Computed values

| Crystal | Symmetry | Case | Theory | Remark | Result | experiment |
|---|---|---|---|---|---|---|
| Ba2NiVO6 | Fm-3m | - | r²SCAN | - | calculated gap between occupied and unoccupied bands at the sampled k-points (may overestimate the band gap, reported as 0 below 0.1 eV) 0.00 eV | - |
| TiSiC2 | P3m1 | - | GGA-PBE | - | softest optical mode frequency at q = 0 (negative if unstable) 95.02 cm^-1; ε∞ (isotropic average) 12.59; directionally averaged long-wavelength refractive index 3.548 | - |
| NdOSbZn | P4/nmm | -1.5% equibiaxial strain in (001) | DFT-LDA | - | DOS near EF (about ±0.2 eV) 2.686 states/eV per atom; spin polarisation near the Fermi level 95.40 %; maximum atom-resolved spin moment 2.953 μB; strain energy Es 4.171 meV per atom; mean in-plane stress σ∥ (positive = tensile) -2.098 GPa | - |
| FeO₃Sb | R3c | +1% equibiaxial strain in (0001), other strain components zero | revTPSS | - | magnetic moment 0.0 μB/atom | - |
| B₆N₅P | P6̄m2 | P = 4 GPa | MACE-MPA-0+D3(BJ) (machine-learned potential) | - | V/N 9 Å³ per atom | - |
| MnB₂ (manganese diboride) | P6/mmm | +1.5% equibiaxial strain in (0001) | PET-OMat-S (machine-learned potential) | - | V/N 8 Å³ per atom | unstrained MnB2 (P6/mmm): volume 7.93 Å³/atom (diffraction) |
| CdZnSnO4 | Imma | -4.5% uniaxial strain along [100], other dimensions held | DFT-LDA | - | calculated E_gap 0.6 eV | - |
| O₈SiSn₃ | Cmmm | - | GGA-PBE | - | V/N 11 Å³ per atom | - |
| anatase TiO2 | I41/amd | +2% uniaxial strain along [110] | GW (G0W0 from PBEsol) | - | calculated E_gap 3.6 eV | unstrained TiO2 (anatase, I41/amd): band gap 3.2 eV |
| Mg2CdZnS4 | P4/mmm | - | r2SCAN+rVV10 | - | formation energy from the elements -1.2 eV per atom | - |
| CrNb₂P | C2 | - | GGA-PBE | - | maximum atom-resolved spin moment 1.020 μB | - |
| Li2TaNbO6 | R3 | - | GGA-PBE | doubtful | effective mass of electrons 2.54 m₀ | - |
| AlAs₃B₂N₆ | Amm2 | - | rev-vdW-DF2 | - | formation energy from the elements 0.1 eV per atom | - |
| GaIn₂N₃ | Cc | - | GGA-PBEsol | - | density 6.754 g/cm^3; average distance from each atom to its closest neighbor 2.018 angstrom; a-axis lattice constant 5.896 angstrom; b 10.26 angstrom; unit-cell parameter c 5.873 angstrom; lattice parameter β (conventional cell) 109.1 degrees | - |
| CuZr | R3̄m | - | GGA-PBE | - | formation energy from the elements 0.2 eV per atom | - |
| PtS₄Sn | - | ultrathin sheet | GGA-PBEsol | - | calculated E_gap 1.2 eV | - |